Calculated properties

formula; space group; case; measured; theory; remark; result
TlIrTe2; P-3m1; -; -; HISS; -; compression modulus 59 GPa
copper mercury aluminum selenide (CuHg2AlSe4); I-42m, No. 121; -; -; PBEsol+D3(BJ); -; volume per atom 24.6 Å³ per atom
BaMgAsH; P4/nmm; -; -; LDA; -; softest optical mode frequency at q = 0 (negative if unstable) 81.54 cm^-1
ordered Sc0.5Ga0.25Al0.25N; P4/mmm, No. 123; -2.4% biaxial strain in the (001) plane; -; HSE06; -; calculated band gap 1.49 eV
intermetallic TiTa2Nb3; P4/mmm, No. 123; on the lattice of TiTa2Mo3; -; r2SCAN; without LO-TO splitting; highest Γ-point phonon frequency 238 cm^-1
HgZn2SSe2; Imm2, No. 44; -; -; HSE06; -; "a-axis length 4.050 Å; unit cell dimension b 4.079 Å; c-axis lattice parameter 17.43 Å; density 6.014 g/cm^3; mean NN distance 2.456 Å; mean bond length at the S site for 4-fold coordination 2.471 Å"
intermetallic TiPd3Zn2; P4/mmm, No. 123; -; -; PBEsol; -; softest optical mode frequency at q = 0 (negative if unstable) 85.10 cm^-1
ordered Na0.75Li0.25HSe; P1, No. 1; -; -; r²SCAN+D3(BJ); doubtful: it includes the strain energy of another functional's geometry; formation enthalpy -0.70 eV per atom
PtN2O2; R-3m, No. 166; -; -; MACE-MPA-0+D3(BJ) (machine-learned potential); -; "single-crystal elastic constant C44 8.39 GPa; Voigt-Reuss-Hill Poisson ratio ν_VRH 0.267"
HfAuAl; P-6m2; -; -; r2SCAN; -; volume per atom 17.9 Å³ per atom
CuRh2Pt; I4/mmm; -; -; MACE-MPA-0 (machine-learned potential); -; "G_Hill 89.38 GPa; Young's modulus (Voigt–Reuss–Hill average) 235.7 GPa; single-crystal elastic constant C11 283.9 GPa; single-crystal elastic constant C12 186.0 GPa; single-crystal elastic constant C13 174.8 GPa; single-crystal elastic constant C33 308.2 GPa"
SrAlGaGe2O8; P3, No. 143; -; -; PBEsol; -; compression modulus 87 GPa
V3B4; Immm; on the lattice of Ti3B4; -; HSE06; -; calculated band gap 0.00 eV
intermetallic ZnPdCuSn; I-4m2, No. 119; -; -; MACE-MPA-0 (machine-learned potential); -; volume per atom 15.8 Å³ per atom
C40 tungsten disilicide; -; -; WSi2 (I4/mmm): highest zone-centre phonon = 450 cm⁻¹ (film, Raman scattering); r2SCAN; without LO-TO splitting; highest Γ-point phonon frequency 422 cm^-1
intermetallic LaAl; Pm-3m, No. 221; -; -; HSE06; -; "density of states within about 0.2 eV of the Fermi energy 0.215 states/eV per atom; mean Fermi velocity ⟨v_F⟩ 7.008 10⁵ m/s"
rhombohedral perovskite cesium germanium iodide; -; -; volume = 42.79 Å³/atom (293 K, diffraction); r2SCAN; -; volume per atom 44.1 Å³ per atom
intermetallic Mg6IrRh2; P-3m1, No. 164; -; -; PBEsol; without LO-TO splitting; highest Γ-point phonon frequency 339 cm^-1
Au5AgZn; P4/mmm; -; -; r²SCAN+rVV10; doubtful: it includes the strain energy of another functional's geometry; formation enthalpy -0.07 eV per atom
sodium magnesium phosphide (NaMgP); R-3m, No. 166; -; -; PBEsol; -; volume per atom 21.4 Å³ per atom
ordered Sn0.25Ge0.75Se0.5S0.25Te0.25; Pm, No. 6; -; -; MVS; -; hole effective mass (harmonic mean over directions) 0.664 mₑ
strontium silver telluride (SrAg2Te2); P-3m1, No. 164; -; -; PBEsol; -; conduction-band effective mass 0.10 mₑ
intermetallic TiNiCo5; P4/mmm, No. 123; on the lattice of TiNiPt5; -; BEEF-vdW; doubtful; "density of states within about 0.2 eV of the Fermi energy 1.644 states/eV per atom; spin polarization around the Fermi energy -81.18 %; largest local magnetic moment (spin contribution) 1.734 Bohr magnetons"
ordered MgAgGaSe1.5S1.5; P1, No. 1; -; -; HSE06; -; calculated band gap 1.59 eV
intermetallic Co2NiAl; P4/mmm, No. 123; -; -; HSE06; -; volume per atom 11.7 Å³ per atom
LaVO4; I41/a; on the lattice of LaTaO4; -; HSE06; -; calculated minimum vertical band gap 4.717 eV
intermetallic WMnFeAl; F-43m, No. 216; -; -; SevenNet-0 (machine-learned potential); -; "v_L (polycrystal) 5.570 km/s; v_t (polycrystal) 2.373 km/s; θ_D from elastic constants 341.8 K"
lanthanum silver silicide (LaAg3Si); I4mm, No. 107; -; -; r²SCAN+SOC; -; volume per atom 21.2 Å³ per atom
ZnV2N4; Fd-3m; on the lattice of ZnTa2N4; -; LDA; -; calculated band gap 0.00 eV
NbRh2Cu; P4/mmm; -; -; SevenNet-0 (machine-learned potential); -; softest optical mode frequency at q = 0 (negative if unstable) 88.72 cm^-1
strontium nickel ruthenium germanide (SrNiRuGe2); I-4m2, No. 119; -; -; r2SCAN; -; "a-axis length 4.078 Å; c-axis lattice parameter 11.17 Å; density 7.022 g/cm^3; mean NN distance 2.572 Å"
intermetallic CoPt2Sn; P4/mmm, No. 123; on the lattice of RhPt2Sn; -; r²SCAN+rVV10; -; magnetic moment 0.48 μ_B/atom